{"formula": "ZrMnSi", "sg": "Pnma", "case": "(112) surface", "xc": "r2SCAN+rVV10", "work function [eV]": 4.2}
{"formula": "HfV2O6 (hafnium vanadium oxide)", "sg": "C2/m", "xc": "HSE06", "calculated least direct gap [eV]": 3.01, "density [g/cm³]": 5.09, "energy above competing phases [meV/atom]": 19}
{"formula": "TlSc4Se3 (thallium scandium selenide)", "sg": "P63/mmc", "xc": "anisotropic Eliashberg theory in r2SCAN", "superconducting temperature by anisotropic Eliashberg theory in r2SCAN [K]": 2.8}
{"formula": "Cd2SnGeP4", "sg": "I-4", "xc": "Boltzmann equation in r2SCAN+rVV10", "share of the lattice thermal conductivity that is tunnelling between modes at 300 K by the Boltzmann equation in r2SCAN [%]": 0.39, "ratio of the best direction's lattice thermal conductivity to the worst's at 300 K by the Boltzmann equation in r2SCAN": 1.10, "lattice thermal conductivity in its worst direction at 300 K by the Boltzmann equation in r2SCAN [W/(m K)]": 12.60, "mean width of the phonons, as a share of their frequency, at 300 K by the Boltzmann equation in r2SCAN [%]": 0.56, "mean lattice thermal conductivity in r2SCAN with dispersion forces at 300 K [W/(m K)]": 13.5}
{"formula": "B2 ScIr", "xc": "r2SCAN", "volume [Å³ per atom]": 17, "measured": "volume 16.48 Å³/atom (diffraction)"}
{"formula": "Bi4GaTe7", "sg": "P-3m1", "xc": "r2SCAN+rVV10", "plasma frequency along a [eV]": 1.26, "plasma frequency along b [eV]": 1.26, "plasma frequency along c [eV]": 0.95, "highest plasma frequency of any direction [eV]": 1.26}
{"formula": "Nb-Co-Ga compound Nb2Co3Ga", "sg": "P63/mmc", "case": "(10-11) slab", "xc": "r2SCAN", "work function [eV]": 4.0}
{"formula": "ZrSnSe4 (zirconium tin selenide)", "sg": "P-3m1", "xc": "r2SCAN+rVV10", "net magnetic moment [μB per atom]": 0.0}
{"formula": "MgSbF5", "sg": "C2/c", "xc": "r2SCAN", "formation energy [eV per atom]": -3.0}
{"formula": "NiAs-type scandium monotelluride", "sg": "P63/mmc", "case": "element: Te", "xc": "PBEsol, harmonic", "root-mean-square displacement of Te along one axis at 298 K by PBEsol [Å]": 0.0904}
{"formula": "Ba3Y2Cu2PtO10", "sg": "C2/m", "xc": "r2SCAN+U", "largest atomic moment [μB]": 0.64, "magnetisation [T]": 0.00, "lead of parallel spins over the best other order [meV per magnetic atom]": -3}
{"formula": "YNi5Ge3", "sg": "Pnma", "xc": "r2SCAN", "net magnetic moment [μB per atom]": 0.0}
{"formula": "LaGaTe2", "sg": "P21/m", "case": "element: Ga", "xc": "r2SCAN+rVV10, harmonic", "root-mean-square displacement of Ga along one axis at 298 K by r2SCAN [Å]": 0.157}
{"formula": "Ir3Si5 (iridium silicide)", "sg": "P21/c", "case": "temperature: 300, mass of: Si, mass: 72.6", "xc": "Boltzmann equation in r2SCAN, with Si's mass set to 72.6", "mean width of the phonons, as a share of their frequency, at 300 K by the Boltzmann equation in r2SCAN, with one element's mass changed [%]": 0.59, "share of the lattice thermal conductivity that is tunnelling between modes at 300 K by the Boltzmann equation in r2SCAN, with one element's mass changed [%]": 6.07, "share of the heat-carrying phonons' scattering that is by four-phonon collisions at 300 K by the Boltzmann equation in r2SCAN, with one element's mass changed [%]": 2.2, "free path beyond which half of the heat is carried at 300 K by the Boltzmann equation in r2SCAN, with one element's mass changed [nm]": 89.2}
{"formula": "(100)-oriented NaCl-type thulium monophosphide surface", "xc": "r2SCAN", "surface energy [J/m²]": 0.9}
{"formula": "rutile-type zirconium(IV) oxide", "xc": "DD-r2SCANH with spin-orbit coupling", "excess of the least direct gap over the band gap by DD-r2SCANH [eV]": 0.00}